Compound, Symmetry, Case, Theory, Result, expt.
zinc-blende CdSe, "F-43m, #216", -, TPSS, "Poisson's ratio (Voigt–Reuss–Hill average) 0.381; polycrystalline longitudinal elastic wave velocity v_l 3.792 km s⁻¹; speed of sound (shear waves, polycrystal) 1.663 km s⁻¹; elastic-constant Debye temperature T_D 180.3 K", "CdSe (P63mc): Poisson's ratio 0.38 (polycrystal, 295 K, from pulse-echo speeds of sound), longitudinal speed of sound 3.63 km/s, transverse speed of sound 1.54 km/s (300 K), Debye temperature 181 K"
B3 MgTe, -, -, r²SCAN, "Poisson's ratio (Voigt–Reuss–Hill average) 0.338; polycrystalline longitudinal elastic wave velocity v_l 3.862 km s⁻¹; speed of sound (shear waves, polycrystal) 1.913 km s⁻¹; elastic-constant Debye temperature T_D 197.7 K", -
Mg1 O3 Ta1, "Pm-3m, #221", -, GGA-PBE, Poisson's ratio (Voigt–Reuss–Hill average) 0.404, -
Cu3Au-type NaPb3, -, -, r²SCAN, "Poisson's ratio (Voigt–Reuss–Hill average) 0.349; polycrystalline longitudinal elastic wave velocity v_l 2.433 km s⁻¹; speed of sound (shear waves, polycrystal) 1.173 km s⁻¹; elastic-constant Debye temperature T_D 127.5 K", -
Co1 Ga2 Ru1, "Fm-3m, #225", -, GGA-PBEsol, "Poisson's ratio (Voigt–Reuss–Hill average) 0.302; polycrystalline longitudinal elastic wave velocity v_l 5.877 km s⁻¹; speed of sound (shear waves, polycrystal) 3.128 km s⁻¹; elastic-constant Debye temperature T_D 448.4 K", -
Hf1 N4 Zr3, "Pm-3m, #221", -, r²SCAN, "Poisson's ratio (Voigt–Reuss–Hill average) 0.249; polycrystalline longitudinal elastic wave velocity v_l 7.430 km s⁻¹; speed of sound (shear waves, polycrystal) 4.295 km s⁻¹; elastic-constant Debye temperature T_D 621.4 K", -
Mg1 O1, "Fm-3m, #225", -, PBE+D3, "Poisson's ratio (Voigt–Reuss–Hill average) 0.183; polycrystalline longitudinal elastic wave velocity v_l 9.624 km s⁻¹; speed of sound (shear waves, polycrystal) 5.995 km s⁻¹; elastic-constant Debye temperature T_D 933.2 K", "Poisson's ratio 0.18 (rock salt, 293 K), longitudinal speed of sound 9.71 km/s (298 K), transverse speed of sound 6.039 km/s (rock salt, 293 K, Hill average of single-crystal constants, resonance), Debye temperature 950 K (from elastic constants, approximate value)"
O3 Os1, "Pm-3m, #221", -, GGA-PBE, "Poisson's ratio (Voigt–Reuss–Hill average) 0.285; polycrystalline longitudinal elastic wave velocity v_l 7.250 km s⁻¹; speed of sound (shear waves, polycrystal) 3.974 km s⁻¹; elastic-constant Debye temperature T_D 554.7 K", -
LaScHf2O7, Immm, C2 order with 67% unlike pairs, SevenNet-0 (machine-learned potential), "Poisson's ratio (Voigt–Reuss–Hill average) 0.322; polycrystalline longitudinal elastic wave velocity v_l 5.598 km s⁻¹; speed of sound (shear waves, polycrystal) 2.868 km s⁻¹; elastic-constant Debye temperature T_D 407.6 K", -
C, Fd-3m, -, rev-vdW-DF2, "Poisson's ratio (Voigt–Reuss–Hill average) 0.069; empirically predicted hardness H_V 78.46 GPa; polycrystalline longitudinal elastic wave velocity v_l 17.94 km s⁻¹; speed of sound (shear waves, polycrystal) 12.20 km s⁻¹; elastic-constant Debye temperature T_D 2215 K", "Poisson's ratio 0.07 (diamond, CVD), microindentation hardness 100 GPa (diamond), longitudinal speed of sound 18299 m/s, or 18.299 km/s (diamond), transverse speed of sound 12.31 km/s (cubic, 298 K, quasi-isotropic), Debye temperature 1860 K (diamond, 3-layer polytype, calorimetric, fitted where Cm = half of 3R)"
YPtSb, F-43m, -, r²SCAN, "Poisson's ratio (Voigt–Reuss–Hill average) 0.290; polycrystalline longitudinal elastic wave velocity v_l 4.347 km s⁻¹; speed of sound (shear waves, polycrystal) 2.365 km s⁻¹; elastic-constant Debye temperature T_D 273.1 K", "longitudinal speed of sound 4.409 km/s (polycrystal, 92.4% dense, ultrasonic pulse echo), transverse speed of sound 2.512 km/s (polycrystal, 92.4% dense, ultrasonic pulse echo), Debye temperature 283 K (polycrystal, 92.4% dense, from elastic constants, from ultrasonic pulse-echo speeds of sound)"
beta-GaN, -, -, GGA-PBEsol, "Poisson's ratio (Voigt–Reuss–Hill average) 0.261; empirically predicted hardness H_V 16.14 GPa; polycrystalline longitudinal elastic wave velocity v_l 7.354 km s⁻¹; speed of sound (shear waves, polycrystal) 4.181 km s⁻¹; elastic-constant Debye temperature T_D 615.4 K", "Knoop hardness 1830 kgf/mm², or 17.95 GPa (zincblende); GaN (P63mc): Poisson's ratio 0.18 (single crystal, 298 K), longitudinal speed of sound 7.8 km/s (from the single-crystal elastic constants), transverse speed of sound 4.44 km/s (from the single-crystal elastic constants); GaN (wurtzite, P63mc): Debye temperature 600 K"